Calculated properties

crystal; space group; system; functional; remark; result; observed
MgZn3Se3Te; P3m1, #156; +0.5% isotropic strain within the (11-20) plane; PBEsol; without LO-TO splitting; highest optical phonon frequency at Γ 299 cm-1; -
AlRh2Si; P4/mmm; -; HSE06; doubtful: it includes the strain energy of another functional's geometry; heat of formation -1.07 eV per atom; -
MgHfNiZn; F-43m; -; r²SCAN; -; heat of formation -0.25 eV per atom; -
Lu2Te3 (lutetium(III) telluride); P2_1/m, #11; -; r2SCAN+D3(BJ); -; calculated energy gap 1.17 eV; -
KTlS2; P-6m2, #187; -; PBEsol; -; CBM effective mass 0.33 m_0; -
Hf2Sn; I4/mcm, #140; -; OFR2; -; atomic volume 21.6 A^3/atom; -
SrCo2B2N; I4/mmm, #139; at a pressure of 5 GPa; r²SCAN; -; softest optical mode frequency at q = 0 (negative if unstable) 166.2 cm-1; -
Ni5Al3; Cmmm, #65; -; r²SCAN; without LO-TO splitting; highest optical phonon frequency at Γ 410 cm-1; -
AgCuAl6; Fm-3m, #225; -; r²SCAN; -; atomic volume 15.6 A^3/atom; -
AgCdInS3; Cm, #8; -; PBEsol; without LO-TO splitting; highest optical phonon frequency at Γ 329 cm-1; -
NbTi2Mo5; I4/mmm, #139; cell parameters taken from NbW2Mo5; HSE06; -; mean density of states in a window of roughly ±0.2 eV centred on EF 0.969 states/eV per atom; -
SrAgLiGe2; I-4m2; on the lattice of SrAgCuGe2; HSE06; without LO-TO splitting; highest optical phonon frequency at Γ 370 cm-1; -
SiTe2; Ibam; -; r2SCAN+D3(BJ); -; softest optical mode frequency at q = 0 (negative if unstable) 44.28 cm-1; -
double perovskite Ba2ScTaO6; Fm-3m; -; PBEsol; -; softest optical mode frequency at q = 0 (negative if unstable) 84.76 cm-1; -
Au2WS4; I-42m, #121; -; r2SCAN+rVV10; without LO-TO splitting; highest optical phonon frequency at Γ 438 cm-1; -
LiAgB2S4; I-4, #82; -; LDA; -; energy of mixing ΔE_mix (reference states: LiBS2 and AgBS2, both in space group I-42d) -2.914 meV per atom; -
Cd4HgSe2Te3; R3m; -; Stillinger-Weber (force field); without LO-TO splitting; highest optical phonon frequency at Γ 239 cm-1; -
K3InBr4; I4/mmm, #139; -; PBEsol; -; atomic volume 34.9 A^3/atom; -
VIr2Rh; P4/mmm; -2% biaxial strain in the (110) plane; HSE06; without LO-TO splitting; highest optical phonon frequency at Γ 260 cm-1; -
CuNbAl2; P4/mmm; -; LDA; -; heat of formation -0.37 eV per atom; -
Mg4ZnO5; R-3m, #166; -0.8% isotropic strain within the (0001) plane; PBEsol; without LO-TO splitting; highest optical phonon frequency at Γ 677 cm-1; -
SrNiCu2; R-3m, #166; -; SevenNet-0 (machine-learned potential); -; "stiffness matrix element C44 11.87 GPa; Poisson's ratio (Voigt–Reuss–Hill average) 0.319; longitudinal sound velocity vl (polycrystalline) 3.967 km/s; S-wave velocity of the polycrystalline material 2.047 km/s; Debye temperature (elastic) 254.8 K"; -
Ba3Al3Ge2SbO14; P321, #150; -; r2SCAN-L; -; calculated lowest direct band-gap energy E_dir 3.987 eV; -
NaAsS2; R-3m, #166; cell parameters taken from NaAsSe2; r2SCANh; -; calculated lowest direct band-gap energy E_dir 2.282 eV; unstrained NaAsS2 (P21/c): band gap 2.23 eV